Ta2Nb4As3Bi3 (space group Cm) (+3% biaxial strain in the (100) plane) was studied in PET-OMat-S (machine-learned potential), where its energy relative to the unstrained cell equals 23.69 meV/atom and its mean in-plane stress, positive in tension equals 5.947 GPa. Within r²SCAN+D3(BJ), V4TiC5 (space group R-3m) (+2% biaxial strain in the (0001) plane, other dimensions held) is found to have a density of states within about 0.2 eV of the Fermi level of 0.394 states/eV per atom, an energy relative to the unstrained cell of 16.81 meV/atom and a mean in-plane stress, positive in tension of 14.28 GPa. Within PET-OMat-S (machine-learned potential), AgCrRh2 intermetallic (space group P4/mmm) is found to have a formation energy of 0.03 eV per atom. Within HISS, Ta4IrRhCo2 intermetallic (space group Amm2) is found to have a density of states within about 0.2 eV of the Fermi level of 0.488 states/eV per atom. MgMnSe2 (space group P4/mmm) (at 10 GPa) was studied in PBEsol (remark: not the ground state), where its volume equals 17.1 Å³ per atom. Within MACE-MPA-0 (machine-learned potential), Hf5RhRu4 intermetallic (space group P4/mmm) is found to have a volume of 17.2 Å³ per atom. TaW2N3 (tantalum tungsten nitride) (space group R32) was studied in PBEsol, where its lowest optical phonon at the zone centre (negative if imaginary) equals 144.5 cm⁻¹. Within DD-r²SCANH, Ca2BiNbO6 (calcium bismuth niobium oxide) (space group C2/m) (-1% uniaxial strain along [010]) is found to have a calculated band gap of 3.34 eV. Within GW (G0W0 from PBEsol), Mg2PbZnTe4 (space group Pm) (+1% uniaxial strain along [100]) is found to have an onset of strong absorption (10 per μm) of 2.549 eV, a reflectance at 589 nm of 26.99 %, a refractive index at 589 nm of 3.163, an extinction coefficient at 589 nm of 0.008, a refractive index at 193 nm of 1.718 and an extinction coefficient at 193 nm of 2.154. Within PBEsol, MgTaNi2 intermetallic (space group P4/mmm) is found to have a bulk modulus of 116 GPa. Within LDA, CrRh2Se4 (chromium rhodium selenide) (space group C2/m) (spins 120° spiral) (remark: doubtful) is found to have an energy relative to the parallel start of -48.47 meV per Cr atom. CuSc2AlO5 (copper scandium aluminum oxide) (space group P3m1) was studied in HSE06, where its calculated band gap equals 1.48 eV. Sn2GeSSe5 (space group P3m1) was studied in rVV10, where its bulk modulus equals 36 GPa. Within OFR2, Zr6PtSn intermetallic (space group Pm-3) is found to have a density of states within about 0.2 eV of the Fermi level of 0.953 states/eV per atom. Mn3Co4Al intermetallic (space group Cmmm) was studied in r²SCAN, where its net magnetic moment equals 1.51 μB per atom. NaIn4I5 (sodium indium iodide) (space group R-3m) was studied in HSE06, where its mean electron effective mass equals 0.42 electron masses. Zr3GeO8 (space group I-42m) was studied in r²SCAN, where its volume equals 11.0 Å³ per atom. As measured, it has a volume of 10.91 Å³/atom (diffraction). W4Ag intermetallic (space group I4/m) was studied in r²SCAN+SOC, where its formation energy equals 0.52 eV per atom. Within MACE-MPA-0 (machine-learned potential), Lu3ZrRu4 intermetallic (space group C2/m) is found to have a volume of 18.3 Å³ per atom. Within HISS, V3Te4 (space group R-3) (remark: doubtful) is found to have a calculated band gap of 0.55 eV. Within AFQMC, GeH2Br2 (space group C2/m) is found to have a cohesive energy of 2.626 eV/atom. Within HSE06, Cd2Hg3S2Te3 (space group Cm) is found to have a calculated smallest direct gap of 0.236 eV. Y3PdZn2 (space group P4/mmm) (+2.4% uniaxial strain along [001]) was studied in r²SCAN, where its density of states within about 0.2 eV of the Fermi level equals 0.652 states/eV per atom, its energy relative to the unstrained cell equals 2.939 meV/atom and its uniaxial stress, positive in tension equals 1.848 GPa. Within r²SCAN, silica (SiO2) (space group I4/m) (remark: doubtful) is found to have a hole mass (harmonic mean over directions) of 3.407 m_e.